Calculated properties

According to r2SCAN, Zr$_{3}$Si$_{3}$N$_{8}$ (space group C2) (at p = 8 GPa) has a longest N–neighbour distance in the first coordination sphere of 1.829 Å and a relative volume change of -4.147 %.
According to r2SCAN, CdScS$_{2}$Cl (space group P2/m) (lattice parameters set to CdGaS$_{2}$Cl values) has a calculated E$_{g}$^dir of 1.445 eV.
According to HSE06+D3(BJ), GeSi$_{2}$N$_{4}$ (space group Pm) (+2% strain applied along the [010] axis) has a calculated E$_{g}$^dir of 5.411 eV.
According to MACE-MPA-0 (machine-learned potential), ordered Mg$_{0.6}$Cd$_{0.4}$O (space group Immm) has a formation energy from the elements of -2.1 eV per atom.
At the PET-MAD-S 1.6 (machine-learned potential) level, ordered Mg$_{2}$Ge$_{0.5}$Si$_{0.5}$O$_{4}$ (space group P3m1) (-0.8% strain applied along the [0001] axis) shows a volume per atom of 11 Å3/atom.
As measured, unstrained WSe2 (P63/mmc) has a volume of 20.26 Å³/atom (diffraction). At the LDA level, 2H-tungsten diselenide (space group P6$_{3}$/mmc) (+1% isotropic strain within the (0001) plane) shows a volume per atom of 20 Å3/atom.
At the PBEsol level, MnAu$_{3}$B$_{2}$C$_{2}$ (space group P$\bar{6}$m2) shows a calculated bandgap of 0.0 eV.
At the PBEsol level, matlockite-type SrFCl (space group P4/nmm) (-1.2% isotropic strain within the (001) plane) (remark: without LO-TO splitting) shows a top zone-centre optical mode of 316 cm^-1.